Calculated properties

According to DFT-PBEsol, rhombohedral CuLaO$_3$ (+1% uniaxial strain parallel to [11$\bar{2}$0]) has a calculated bandgap energy of 0.00 eV.

According to MACE-MPA-0+D3(BJ) (machine-learned potential), Ga$_2$Al$_2$In$_2$Te$_5$Se (space group Cm) (+3% uniaxial strain parallel to [010]) has an energy difference ΔE with respect to the unstrained lattice of 4.094 meV atom⁻¹ and a uniaxial stress σ (positive in tension) of 1.375 GPa.

At the OFR2 level, NaNCO (space group R3m) shows an electron band mass of 0.62 mₑ.

In the lab, FeSi (P213) shows a Debye temperature of 690 K (from elastic constants, ultrasonic elastic constants). At the PET-OMAD-S (machine-learned potential) level, epsilon-FeSi shows an isotropic aggregate V$_P$ of 7.667 km/s, a polycrystalline transverse sound velocity of 4.424 km/s and a Debye temperature from elastic wave velocities of 664.4 K.

At the DFT-r2SCAN level, BaCu$_2$O$_2$ (barium copper oxide) (space group I4$_1$/amd) (+1% uniaxial strain parallel to [001]) shows a calculated E$_g$^dir of 1.745 eV.

According to DFT-r2SCAN, HfPt$_6$Ge$_6$ (hafnium platinum germanide) (space group P6/mmm) has an average DOS within approximately ±0.4 eV of the Fermi level of 0.508 states/eV per atom.

According to PET-OMat-S (machine-learned potential), Hf$_4$MgGaN$_2$ (hafnium magnesium gallium nitride) (space group P$\bar{6}$m2) (remark: without LO-TO splitting) has a highest Γ-point phonon frequency of 524 cm⁻¹.

At the DFT-PBEsol level, Ba2CuF6 (space group I4/mmm) (remark: doubtful) shows an enthalpy of formation of -3.06 eV atom⁻¹.